DFT results

With r²SCAN, we obtain for Al2ZrO5 (space group Cmcm) a ΔHf of -3.43 eV per atom. Calculations on gamma-InSe with LDA (remark: doubtful: it includes the strain energy of another functional's geometry) yield a ΔHf of -0.47 eV per atom. In the lab, it shows a formation enthalpy of -118 kJ/mol, or -0.6115 eV/atom (rhombohedral, 298 K). Calculations on La2ScV (space group Pmm2, orthorhombic) with LDA yield a ΔHf of 0.51 eV per atom. Calculations on BaAl2TiO6 (space group I-42m) with MACE-MPA-0+D3(BJ) (machine-learned potential) yield a ΔHf of -2.90 eV per atom. Calculations on SiC (space group R3m, rhombohedral) with LDA (remark: doubtful: it includes the strain energy of another functional's geometry) yield a ΔHf of 0.34 eV per atom. Experiment gives SiC (phase not stated) a formation enthalpy of -65.3 kJ/mol (298 K, marked uncertain). With GGA-PBEsol, we obtain for Ti7C2N5 (space group C2/m, monoclinic) (C2/m site ordering, fraction of unlike pairs = 43%) a ΔHf of -1.65 eV per atom. Calculations on LaCa (space group P4/mmm, tetragonal) with GGA-PBEsol yield a ΔHf of 0.12 eV per atom. With rev-vdW-DF2, we obtain for ordered W0.5Mo0.5Se0.75Te1.25 (space group P3m1, trigonal) a ΔHf of -0.31 eV per atom. Calculations on Bi3P (space group Cm) with AM05 yield a ΔHf of 0.09 eV per atom. Calculations on KYTi2O6 (space group P4/mmm, tetragonal) with WC (remark: doubtful: it includes the strain energy of another functional's geometry) yield a ΔHf of -3.19 eV per atom. Calculations on ordered Hf0.5Zr0.5O2 (space group Pmn2_1, orthorhombic) with GGA-PBEsol yield a ΔHf of -3.56 eV per atom. Calculations on Na3TaS4 (space group P-43m, cubic) with SevenNet-l3i5 (machine-learned potential) yield a ΔHf of -1.11 eV per atom. With GGA-PBEsol, we obtain for ordered Sn0.5Ge0.25Si0.25O2 (space group P-4m2, tetragonal) a ΔHf of -1.72 eV per atom. Calculations on TiMoTe4 (space group P-6m2, hexagonal) with GGA-PBEsol (remark: doubtful: it includes the strain energy of another functional's geometry) yield a ΔHf of -0.41 eV per atom. With GGA-PBEsol, we obtain for Li5HfNAs2 (space group P4/mmm, tetragonal) a ΔHf of -0.80 eV per atom. Calculations on MnRh3B2C2 (space group P-6m2) with LDA yield a ΔHf of 0.06 eV per atom. With GGA-PBE, we obtain for Mg4YMn (space group Cmcm, orthorhombic) a ΔHf of 0.07 eV per atom. Calculations on EuNi4Ge2 (space group P4_2/mnm, tetragonal) with PBE+U yield a ΔHf of -0.36 eV per atom. With optB88-vdW, we obtain for W3SnSe6Te2 (space group P-6m2) a ΔHf of -0.19 eV per atom. Calculations on BaSrSb4O12 (space group P2/m) with GGA-PBEsol yield a ΔHf of -1.97 eV per atom. With SCAN, we obtain for Mg2Pt (space group P6_222, hexagonal) (remark: doubtful: it includes the strain energy of another functional's geometry) a ΔHf of -0.88 eV per atom. Experimentally, Mg2Pt (I4/mcm) has a formation enthalpy of -195.6 kJ/mol, or -0.6758 eV/atom (powder, 298 K, solution calorimetry in tin). With PET-OMat-S (machine-learned potential), we obtain for MgPdZn2 (space group Fm-3m, cubic) a ΔHf of -0.37 eV per atom. With AM05, we obtain for Sr2ZrRuO6 (space group I4/m, tetragonal) (remark: doubtful: it includes the strain energy of another functional's geometry) a ΔHf of -2.63 eV per atom. With GGA-PBE, we obtain for BeY2P2S (space group P-6m2, hexagonal) a ΔHf of -1.04 eV per atom.